Benchmark for CrF2 (P21/c)

### Cohesive energy
| source | value | notes |
|---|---|---|
| r²SCAN | 4.45 eV/atom | calculated |
| RPA, on the r2SCAN+U structure | 4.29 eV/atom | calculated |
| r2SCAN+rVV10 | 4.55 eV/atom | calculated |
| lab | 4.75 eV per atom | heats of formation |

### Density
| source | value | notes |
|---|---|---|
| HSE06+D3 | 3.87 g/cm³ | calculated |
| r²SCAN | 3.82 g/cm³ | calculated |
| r2SCAN+U+rVV10 | 3.88 g/cm³ | calculated |
| PBE+D3(BJ) | 3.761 g/cm³ | calculated |
| PBE0 | 3.73 g/cm³ | calculated |
| r2SCAN+rVV10 | 3.9 g/cm³ | calculated |
| HSE06 | 3.72 g/cm³ | calculated |
| r2SCAN+U | 3.81 g/cm³ | calculated |
| r2SCANh | 3.84 g/cm³ | calculated |
| PBEsol | 3.853 g/cm³ | calculated |
| lab | 3.79 g/cm³ | 298 K |

### Formation energy
| source | value | notes |
|---|---|---|
| LDA | -2.184 eV/atom | calculated |
| optB88-vdW | -2.41 eV/atom | calculated |
| r²SCAN | -2.702 eV/atom | calculated |
| r2SCAN+U | -2.692 eV/atom | calculated |
| BEEF-vdW, with its ensemble's spread | -2.452 eV/atom | calculated |
| PBEsol | -2.119 eV/atom | calculated |
| OFR2 | -2.254 eV/atom | calculated |
| PBE0 | -2.808 eV/atom | calculated |
| r2SCANh | -2.871 eV/atom | calculated |
| RPBE | -2.213 eV/atom | calculated |
| PBE | -2.216 eV/atom | calculated |
| rev-vdW-DF2 | -2.285 eV/atom | calculated |
| rVV10 | -2.333 eV/atom | calculated |
| HSE06 | -2.8 eV/atom | calculated |
| lab | -778 kJ/mol, or -2.688 eV/atom | formation enthalpy, 298 K |
| lab | -778 kJ/mol, or -2.69 eV/atom | formation enthalpy, 298 K |
| lab | -181 kcal/mol, or -2.616 eV/atom | formation enthalpy, single crystal, 298 K |
| lab | -778.2 kJ/mol, or -2.689 eV/atom | formation enthalpy, 298 K |

### Volume
| source | value | notes |
|---|---|---|
| BLYP | 14.54 Å³/atom | calculated |
| PBE0 | 13.35 Å³/atom | calculated |
| optB86b-vdW | 13.16 Å³/atom | calculated |
| HSE06 | 13.38 Å³/atom | calculated |
| r²SCAN | 13.03 Å³/atom | calculated |
| OFR2 | 12.94 Å³/atom | calculated |
| PBEsol | 12.96 Å³/atom | calculated |
| LAK | 13.2 Å³/atom | calculated |
| PET-OMat-S (machine-learned potential) | 13.79 Å³/atom | calculated |
| vdW-DF3-opt2 | 13.11 Å³/atom | calculated |
| LDA | 11.98 Å³/atom | calculated |
| PBE | 13.78 Å³/atom | calculated |
| AM05 | 13.42 Å³/atom | calculated |
| r2SCAN+U+rVV10 | 12.82 Å³/atom | calculated |
| lab | 12.96 Å³/atom | diffraction |